Calculated properties

NaLiFe2P2 [P4mm], +0.5% biaxial strain in the (001) plane / SCAN / theoretical band-gap energy: 0.00 eV
Ge3P8Sn3 [R3] / SevenNet-l3i5 (machine-learned potential) / second-order elastic constant C11: 29.59 GPa / second-order elastic constant C12: 19.35 GPa / second-order elastic constant C13: 28.56 GPa / second-order elastic constant C33: 39.47 GPa / second-order elastic constant C44: -1.50 GPa
Ba3Se9Ti2Zr [P4mm] / PBE / theoretical band-gap energy: 0.00 eV
Ca2HfS6Zr [R3] / RPBE / theoretical minimum direct band gap: 1.669 eV
Cd4S3Se [P3m1] / LDA / volume: 25.2 Å³/atom
OZn [F-43m], +0.8% uniaxial strain along [111] / rigid-ion Morse (force field) / elastic strain energy: 0.424 meV atom⁻¹ / longitudinal stress in uniaxial tension (+) or compression (−): 1.479 GPa
γ-HMnO2 [P21/c], at 4 GPa / MS2 / magnetic moment per atom: 0.00 Bohr magnetons per atom
rock-salt PbSe [Fm-3m] / PBEsol / Tm: 1274 K; vs expt.: melting point 1351 K (compiled value)
BiTaO4 [I41/a] / PW91 / formation energy per atom: -2.34 eV/atom
GaAlP2 [P3m1], +2.4% biaxial strain in the (11-20) plane / SevenNet-l3i5 (machine-learned potential) / elastic strain energy: 11.68 meV atom⁻¹ / mean in-plane normal stress in the tension-positive convention: 3.667 GPa
SeSr4Te3 [Pm-3m] / PBEsol / min. optical phonon freq. at Γ (imag. as negative): 48.48 cm-1 / relative permittivity εr (electronic contribution, averaged over directions): 6.077 / n∞ (orientational average): 2.465 / Δn (ne − no): 0.000
Cu3Hf [P63/mmc] / PET-OMat-S (machine-learned potential) / second-order elastic constant C44: 31.78 GPa / Poisson's ratio (Hill): 0.404 / aggregate compressional wave velocity VP: 3.958 km/s / transverse sound velocity vt of the polycrystalline aggregate: 1.591 km/s / elastic Debye temperature θD: 219.7 K
Ge3Si7VW4 [Cm] / PBEsol / mass density: 9.722 g/cm^3 / mean distance to the closest neighbouring atom: 2.576 Å / unit cell dimension a: 19.86 Å / unit-cell parameter b: 4.553 Å / lattice parameter c: 4.564 Å / cell angle beta (conventional cell): 96.45 deg
MnPdCo2 [P4mm] / MACE-MPA-0 (machine-learned potential) / formation energy per atom: 0.05 eV/atom
hcp Mg / LAK / volume: 22.3 Å³/atom; vs expt.: volume 23.79 Å³/atom (diffraction)
AlAsGaSb [P3m1], at 4 GPa / PBE+D3 / theoretical band-gap energy: 0.00 eV
Ba2O6TiZr [P4/mmm], +1.6% uniaxial strain along [001], other dimensions held / PET-OMAD-S (machine-learned potential) / elastic strain energy: 3.062 meV atom⁻¹ / longitudinal stress in uniaxial tension (+) or compression (−): 4.404 GPa
Ge3Sn [P-4m2] / vdW-DF / density of electronic states g(E) within roughly 0.2 eV on either side of the Fermi level: 0.087 states/eV per atom / GH: 29.42 GPa / aggregate Young's modulus Y (VRH): 71.63 GPa / second-order elastic constant C11: 84.43 GPa / second-order elastic constant C12: 12.56 GPa / second-order elastic constant C13: 28.18 GPa
GeO6Ti2 [C2] / RPBE / volume: 18.2 Å³/atom
Se8TaTi3 [P-3m1], +3.6% biaxial strain in the (0001) plane / PBE+D3(BJ) / density of electronic states g(E) within roughly 0.4 eV on either side of the Fermi level: 0.406 states/eV per atom / elastic strain energy: 22.83 meV atom⁻¹ / mean in-plane normal stress in the tension-positive convention: 4.782 GPa
HfO6SiZr [P3m1] / PBEsol / average electron effective mass: 1.37 m0
InN2Sc [P3m1] / SevenNet-0 (machine-learned potential) / volume: 15.3 Å³/atom
HfS2Se2Ti, free-standing 2D crystal, +2.4% uniaxial strain along a shortest lattice vector / r2SCAN / CBM depth below vacuum: 5.42 eV
HfCo6Ge4Si2 [P-6m2] / PBEsol / formation energy per atom: -0.49 eV/atom
NbS3SeSn [P3m1] / PBE+D3(BJ) / volume: 20.5 Å³/atom
Na2OSe [P-6m2] / revPBE+D3(BJ) / theoretical minimum direct band gap: 0.439 eV
GeO4Te [Cmmm] / PBE / hole effective mass mh* harmonically averaged over directions: 0.541 m0
Pb2SSe [R-3m] / PBEsol / formation energy per atom: -0.56 eV/atom
HfS4V [P-3m1], -2% biaxial strain in the (0001) plane / PBE+D3(BJ) / unit cell dimension a: 3.364 Å / lattice parameter c: 22.47 Å / mass density: 5.394 g/cm^3 / mean distance to the closest neighbouring atom: 2.435 Å / shortest S–neighbor distance in the first coordination shell: 2.380 Å / maximum first-shell S–neighbour separation r_max: 2.490 Å
MoIr [Pm-3m] / PBEsol / formation energy per atom: 0.34 eV/atom
4H-SZn / r2SCAN / volume: 19.6 Å³/atom; vs expt.: volume 19.81 Å³/atom (4-layer polytype, diffraction)
Cu2F4OV [Cmcm] / PBE+U / unit cell dimension a: 4.028 Å / unit-cell parameter b: 10.69 Å / lattice parameter c: 10.04 Å